| Crystal | Symmetry | System | Method | Mean lattice thermal conductivity κ_L at 300 K (BTE, machine learning potential) [W/mK] | Maximum directional lattice thermal conductivity κ_lat at T = 300 K (BTE with MLIP force constants) [W/mK] | min. principal κ_L (300 K, BTE, MLIP) [W/mK] | Highest-to-lowest directional ratio of lattice thermal conductivity κ_l at 300 K obtained by solving the BTE with a machine learning potential (MLP) | Tr(κ_L)/3 of the isotope-pure crystal at 300 K from the phonon Boltzmann equation with an ML interatomic potential [W/mK] | Mode-averaged relative phonon linewidth ⟨Γ/ω⟩ (MLFF + BTE, 300 K) [%] | lab value |
|---|---|---|---|---|---|---|---|---|---|---|
| VO2 | Pnma | temperature: 300 | Boltzmann equation in PET-OMat, on a structure that the potential relaxed and DFT didn't | 10.99 | 15.74 | 7.95 | 1.98 | 11.00 | 2.78 | VO2 (P21/c): thermal conductivity = 3.5 W/(m K) (polycrystal, 99% dense, 295 K, laser flash) |